DFT results

| Crystal | Symmetry | System | measured | Functional | Remark | Result |
|---|---|---|---|---|---|---|
| Sr$_{2}$ZrPbS$_{6}$ | P$\bar{3}$m1 | pressure: 4.5 GPa | - | PET-OMat-S (machine-learned potential) | - | volume 23.2 Å³ per atom |
| BAlP$_{2}$ | P$\bar{4}$m2 | - | - | r2SCAN | - | elastic constant C33 247.7 GPa; elastic constant C44 96.09 GPa |
| Ge$_{3}$S$_{2}$Se | P$\bar{3}$m1 | - | - | optB88-vdW | - | bulk modulus 62 GPa |
| TiSn2Se6 | - | sheet | - | HSE06 | doubtful: the result may owe much to the strain of another method's geometry | ionization energy 6.02 eV |
| cubic Laves phase CaRh$_{2}$ | - | - | - | WC | - | density of states within about 0.2 eV of the Fermi level 1.068 states/eV per atom |
| Ca$_{3}$WO$_{6}$ | R$\bar{3}$ | pressure: 4 GPa | Ca3WO6 (P21/c) at ambient pressure: band gap = 3.6 eV (powder, diffuse reflectance) | PBE0@PBE | - | calculated band gap 6.00 eV |
| Na$_{2}$Mn$_{5}$Si$_{4}$O$_{14}$ | P1 | - | - | PBE+U | - | magnetic moment 0.20 μB per atom |
| ordered AlTe$_{0.375}$Se$_{0.375}$S$_{0.25}$ | Pm | - | - | r2SCAN+D3(BJ) | - | hole mass (harmonic mean over directions) 0.339 m_e |
| Rb2ScAgCl6 | P4/mmm | +3% uniaxial strain along [110], other dimensions held | - | PBE | - | hole mass (harmonic mean over directions) 0.840 m_e |
| BiVS4 | P2/m | +2% biaxial strain in the (100) plane | - | PBE+D3(BJ) | - | density of states within about 0.2 eV of the Fermi level 0.378 states/eV per atom; spin polarisation near the Fermi level 42.11 %; energy relative to the unstrained cell 6.752 meV/atom; mean in-plane stress, positive in tension 2.770 GPa |
| Ge$_{2}$Si | I$\bar{4}$m2 | - | - | LDA | without LO-TO splitting | highest zone-center phonon 403 cm⁻¹ |
| MgNi6Si6 | P6/mmm | - | - | PBE | - | formation energy -0.42 eV per atom |
| NaNbNCl | P-6m2 | - | - | PBEsol | - | lattice constant a 3.095 Å; lattice constant c 14.14 Å; density 4.681 g/cm³; mean distance to the nearest neighbour 2.387 Å |
| alpha-quartz SiO$_{2}$ | - | under biaxial strain of +1.2% in the (0001) plane | unstrained SiO2 (P3221): highest zone-centre phonon = 1157 cm⁻¹ (1.5 K, infrared reflectivity fit) | PBEsol | without LO-TO splitting | highest zone-center phonon 1144 cm⁻¹ |
| B2 WMo | Pm-3m | - | - | SCAN | - | density of states within about 0.2 eV of the Fermi level 0.458 states/eV per atom; energy relative to the Ama2 structure -118.6 meV/atom |
| Na$_{5}$CoSO$_{2}$ | P4/mmm | under biaxial strain of -0.5% in the (001) plane | - | revTPSS | - | magnetic moment 0.22 μB per atom |
| In | I$\bar{4}$3d | under biaxial strain of -2% in the (001) plane | - | LDA | doubtful: the k-mesh, or the interpolation on it, may be too coarse | density of states within about 0.2 eV of the Fermi level 0.516 states/eV per atom |
| In$_{2}$GaP$_{2}$Sb | P3m1 | - | - | PBE | - | volume 27.7 Å³ per atom |
| pyrite-type RuO$_{2}$ | - | - | - | revPBE | - | density of states within about 0.4 eV of the Fermi level 0.495 states/eV per atom |
| ordered InTe$_{0.25}$Se$_{0.375}$S$_{0.375}$ | Cm | - | - | r2SCAN+D3(BJ) | - | electron effective mass 0.13 electron masses |
| PtPd$_{5}$Ge$_{2}$Si | Pm | uniaxial strain ∥ [100]: +2% | - | PET-OMat-S (machine-learned potential) | - | energy relative to the unstrained cell 0.938 meV/atom; uniaxial stress, positive in tension 1.012 GPa |
| rock-salt GaN | Fm-3m | - | - | PET-MAD-S 1.6+D3(BJ) (machine-learned potential) | - | energy relative to the wurtzite structure 438.7 meV/atom |
| CoPd | Pm-3m | - | - | MACE-MPA-0 (machine-learned potential) | - | volume 13.7 Å³ per atom |
| HfSiC$_{2}$ | P3m1 | - | - | HSE03 | - | calculated smallest direct gap 1.774 eV |
| VZrTiS$_{6}$ | - | 2D form | - | r2SCAN | - | magnetic moment 0.11 μB per atom |
| AgCo$_{3}$ | Pmmm | in the unit cell of FeCo$_{3}$ | - | PBEsol | - | magnetic moment 1.16 μB per atom |
| Co$_{4}$SnP | P$\bar{6}$m2 | pressure: 16 GPa | - | PBE | - | change in volume -7.226 % |
| Co2RhPt | P3m1 | - | - | MACE-MPA-0 (machine-learned potential) | - | bulk modulus 223 GPa |
| WCo$_{7}$ | Pmm2 | under biaxial strain of +0.5% in the (100) plane | - | PET-OMat-S (machine-learned potential) | - | volume 11.5 Å³ per atom |
| Li$_{4}$WO$_{4}$ | I4/m | uniaxial strain ∥ [100]: -1.5% | - | PBEsol | - | volume 10.3 Å³ per atom |
| ordered In$_{0.5}$Ga$_{0.5}$Se$_{0.5}$Te$_{0.5}$ | Cm | under biaxial strain of -1% in the (100) plane | - | MS2 | - | density of states within about 0.4 eV of the Fermi level 0.396 states/eV per atom |
| ordered Sn$_{0.5}$Si$_{0.5}$O$_{2}$ | Cmmm | under biaxial strain of -0.75% in the (001) plane | - | PBE | - | static dielectric constant 14.0 |